[PET-MAD-S 1.6 (machine-learned potential)] InSbS2 [P-6m2] (remark: without LO-TO splitting): highest phonon wavenumber at q = 0 (without LO–TO splitting) = 287 cm⁻¹
[DFT-PBEsol] cubic cesium sodium indium chloride [Fm-3m], biaxial ε∥ = -1.6%, (001) plane (remark: without LO-TO splitting): highest phonon wavenumber at q = 0 (without LO–TO splitting) = 294 cm⁻¹ [lab value: unstrained Cs2NaInCl6 (Fm-3m): highest zone-centre phonon = 292 cm⁻¹ (powder, Raman spectroscopy)]
[PET-OMat-S (machine-learned potential)] trigonal copper nickel selenide (CuNiSe₂) [P3m1] (remark: without LO-TO splitting): highest phonon wavenumber at q = 0 (without LO–TO splitting) = 248 cm⁻¹
[DFT (LDA)] Zn2AsI [R3m] (remark: without LO-TO splitting): highest phonon wavenumber at q = 0 (without LO–TO splitting) = 276 cm⁻¹
[DFT-PBEsol] cubic barium yttrium niobate [Fm-3m], biaxial ε∥ = -1%, (111) plane (remark: without LO-TO splitting): highest phonon wavenumber at q = 0 (without LO–TO splitting) = 817 cm⁻¹ [lab value: unstrained Ba2YNbO6 (Fm-3m): highest zone-centre phonon = 806 cm⁻¹ (powder, Raman)]
[DFT-PBEsol] rhombohedral KNaO₈I₂ [R-3m] (remark: without LO-TO splitting): highest phonon wavenumber at q = 0 (without LO–TO splitting) = 843 cm⁻¹
[PET-OMat-S (machine-learned potential)] Ba3RhMn2O9 [R3m] (remark: without LO-TO splitting): highest phonon wavenumber at q = 0 (without LO–TO splitting) = 602 cm⁻¹
[MACE-MPA-0 (machine-learned potential)] hexagonal tungsten nitride (W₅N₆) [P6₃/mcm] (remark: without LO-TO splitting): highest phonon wavenumber at q = 0 (without LO–TO splitting) = 461 cm⁻¹
[DFT-PBEsol] tetragonal lead titanium oxide (remark: without LO-TO splitting): highest phonon wavenumber at q = 0 (without LO–TO splitting) = 652 cm⁻¹ [lab value: highest zone-centre phonon = 626.8 cm⁻¹ (tetragonal perovskite, ceramic, 300 K, unpolarised Raman)]
[PET-OMAD-S (machine-learned potential)] tetragonal bismuth oxyselenide [I4/mmm], -1.5% strain applied along the [001] axis (remark: without LO-TO splitting): highest phonon wavenumber at q = 0 (without LO–TO splitting) = 415 cm⁻¹
[MACE-MPA-0 (machine-learned potential)] rhombohedral In₅BN₆ [R3] (remark: without LO-TO splitting): highest phonon wavenumber at q = 0 (without LO–TO splitting) = 611 cm⁻¹
[PBE+D3(BJ)] trigonal ordered WS₁.₅Se₀.₅ [P3m1] (remark: without LO-TO splitting): highest phonon wavenumber at q = 0 (without LO–TO splitting) = 430 cm⁻¹